Calculated properties

Q: What does rVV10 give for Hf3MoS8 [#164]?
A: The bulk elastic modulus is 42 GPa.

Task: estimate the SevenNet-0 (machine-learned potential) result for Sn3Se2Te [#164].
Answer: bulk elastic modulus 40 GPa

Task: estimate the GGA-PBE result for ordered CdSe0.5Te0.5 [#156].
Answer: bulk elastic modulus 39 GPa

In the lab, TlI (Cmcm) shows a bulk modulus of 17.1 GPa.
Task: estimate the r²SCAN result for CsCl-type TlI [Pm-3m].
Answer: bulk elastic modulus 20 GPa

In experiments on Zn0.5Mn0.5Se (alloy), the bulk modulus is 55 GPa (ultrasonic).
Q: What does MACE-MPA-0 (machine-learned potential) give for MnZnSe2 [P-6m2]?
A: The bulk elastic modulus is 51 GPa.

Task: estimate the GGA-PBE result for Li3In [#225].
Answer: bulk elastic modulus 25 GPa

Q: What does MACE-MPA-0+D3(BJ) (machine-learned potential) give for YScN2 [#115]?
A: The bulk elastic modulus is 125 GPa.

Q: What does MACE-MPA-0 (machine-learned potential) give for HfGe2SiO8 [C2/m]?
A: The bulk elastic modulus is 216 GPa.

Q: What does MACE-MPA-0 (machine-learned potential) give for NbZn2 [Fd-3m]?
A: The bulk elastic modulus is 148 GPa.

Task: estimate the PET-OMat-S (machine-learned potential) result for CoPtAl2 [P4/mmm].
Answer: bulk elastic modulus 175 GPa

As measured, YSe (Fm-3m) has a bulk modulus of 82 GPa (powder, high-pressure energy-dispersive XRD).
Task: estimate the LDA result for yttrium monoselenide [#225] (at the lattice parameters of YS).
Answer: bulk elastic modulus 159 GPa

Experimentally, Mg3Sb2 (P-3m1) has a bulk modulus of 38 GPa (trigonal CaAl2Si2-type, 300 K, equation of state fit to powder XRD).
Q: What does LAK give for magnesium antimonide [#164]?
A: The bulk elastic modulus is 43 GPa.

As measured, Co (Fm-3m) has a bulk modulus of 187 GPa (fcc).
Q: What does r²SCAN give for fcc cobalt?
A: The bulk elastic modulus is 208 GPa.

In the lab, YBO3 (monoclinic pseudo-vaterite, C2/c) shows a bulk modulus of 164 GPa (high-pressure powder XRD).
Task: estimate the MACE-MPA-0 (machine-learned potential) result for YBO3 [Pm-3m].
Answer: bulk elastic modulus 235 GPa

Q: What does SevenNet-l3i5 (machine-learned potential) give for Ga4Al2N3As3 [#156]?
A: The bulk elastic modulus is 73 GPa.

Q: What does PET-OMat-S (machine-learned potential) give for PdNi7 [#12]?
A: The bulk elastic modulus is 199 GPa.

Task: estimate the PET-MAD-S 1.6 (machine-learned potential) result for Cd6SSe3Te2 [#12].
Answer: bulk elastic modulus 54 GPa

Task: estimate the PBE+D3 result for ordered CsI0.5Br0.5 [#123].
Answer: bulk elastic modulus 12 GPa

Q: What does SevenNet-l3i5 (machine-learned potential) give for YGaN2 [P3m1]?
A: The bulk elastic modulus is 124 GPa.

Q: What does GGA-PBEsol give for GaAl2As3 [#156]?
A: The bulk elastic modulus is 71 GPa.

Task: estimate the PET-OMAD-S (machine-learned potential) result for TiSiC2 [#160].
Answer: bulk elastic modulus 180 GPa

Q: What does MACE-MPA-0 (machine-learned potential) give for Mn3Ni [#221]?
A: The bulk elastic modulus is 116 GPa.

Task: estimate the rev-vdW-DF2 result for hafnium diselenide [#205].
Answer: bulk elastic modulus 90 GPa

Q: What does PET-OMat-S (machine-learned potential) give for ZrWC2 [P4/mmm]?
A: The bulk elastic modulus is 273 GPa.

Task: estimate the GGA-PBEsol result for ordered Na0.5Li2.5Bi [#156].
Answer: bulk elastic modulus 25 GPa

Q: What does MACE-MPA-0 (machine-learned potential) give for VW4C5 [#187]?
A: The bulk elastic modulus is 460 GPa.

Task: estimate the PET-OMAD-S (machine-learned potential) result for BeMg3S3Se [#160].
Answer: bulk elastic modulus 58 GPa

Q: What does LDA give for cubic perovskite cesium tin iodide?
A: The bulk elastic modulus is 25 GPa.

Task: estimate the EAM (force field) result for Fe2PtNi [R-3m].
Answer: bulk elastic modulus 159 GPa

Q: What does WC give for InAlPSb [#115]?
A: The bulk elastic modulus is 60 GPa.

Q: What does PET-OMat-S (machine-learned potential) give for Mg2Zn2S3Se [#156]?
A: The bulk elastic modulus is 58 GPa.

Q: What does MACE-MPA-0 (machine-learned potential) give for Ga7AlSb3As5 [#8]?
A: The bulk elastic modulus is 54 GPa.